Simulation summary

## cadmium diarsenide (CdAs2) (I4122), biaxially strained by -1% in the (001) plane
GGA-PBEsol results
V/N: 24.4 A^3/atom

## Ti2Ge (I4/mcm)
DFT-LDA results
V/N: 15.3 A^3/atom

## CdHg2Zn2S5 (I-4m2)
GGA-PBEsol results
K0: 67 GPa

## Zr4GeSi (I422)
GGA-PBEsol results
electrical resistivity at 300 K: 20.0 μΩ-cm

## WNbAl10 (P312)
HSE results
calculated energy band gap: 0.00 eV

## RbSrTlCl6 (P312)
MACE-MPA-0 (machine-learned potential) results
elastic constant C44: 2.97 GPa
isotropic Poisson ratio (VRH): 0.320
longitudinal wave velocity of the polycrystalline aggregate: 2.195 km s⁻¹
isotropic aggregate VS: 1.130 km s⁻¹
Debye characteristic temperature from elastic data: 112.6 K

## InAl3P4 (P3m1), +4.5% shear, axes [0001] and [1-100]
PBEsol+SOC results
calculated lowest direct band-gap energy E_dir: 1.593 eV

## zinc-blende InSb (F-43m)
r²SCAN results
V/N: 35.2 A^3/atom
experiment: volume = 33.98 Å³/atom (diffraction)